Simulation summary

At the r²SCAN level, the (001) face of B2O3 [Cmcm] shows an ionization potential (IP) of 7.50 eV.

According to r²SCAN+rVV10, Nb5Tl2Te2 [I4/mmm] has a theoretical bandgap energy of 0.00 eV.

At the r²SCAN+rVV10 level, Al4As2La7RbSi4Te2 [R-3m] shows a G of 41 GPa and a Young's modulus (Y) of 101 GPa.

According to r²SCAN, the (010) face of Bi2O7Si2 [C2/m] has an ionization potential (IP) of 5.73 eV.

At the r²SCAN level, AlV2O4 [Fd-3m] shows a max. atomic moment of 1.76 μB and an energy of the lowest non-ferromagnetic order relative to the ferromagnetic state of -222 meV per magnetic atom.

According to GGA-PBEsol, CuLa4Sb4 [P-43m] (compare: mixture) has a GGA-PBEsol atomic volume of 30.44 Å³ per atom and an E_form at the PBEsol level of -1.101 eV atom⁻¹.

According to r²SCAN, As3Sc4Te [Cmmm] has a ρ_calc of 5.10 g cm⁻³, a formation energy ΔE_cp relative to the most competing phases of 36 meV per atom, an energy of cohesion of 4.92 eV atom⁻¹ and an electronic density of states at the Fermi level N(E_F) of 0.27 per eV per atom.

At the r²SCANh level, HgIn2Se4 [Fd-3m] shows a theoretical bandgap energy of 0.46 eV. Experiment gives HgIn2Se4 (I-4) a band gap of 1.45 eV.

At the r²SCAN level, As2MgZn [Pca21] shows a ρ_calc of 4.80 g cm⁻³, a formation energy ΔE_cp relative to the most competing phases of 84 meV per atom and an energy of cohesion of 2.61 eV atom⁻¹.

According to HSE06, zinc-blende CdSe [F-43m] has a theoretical smallest valence-to-conduction band separation at the same k-point of 1.49 eV and a theoretical E_g (with SOC) of 1.35 eV. In the lab, it shows a band gap of 1.7 eV (zincblende, 300 K) and a band gap of 1.7 eV (sphalerite, 300 K, direct).

At the r²SCAN+rVV10 level, I2Mg2SnTe2 [P-3m1] shows a ρ_calc of 5.06 g cm⁻³ and an energy of cohesion of 3.00 eV atom⁻¹.

According to r²SCAN, As2Th [P21/m] has a volume per atom of 24.5 Å³ per atom. Experiment gives As2Th (P4/nmm) a volume of 23.86 Å³/atom (diffraction).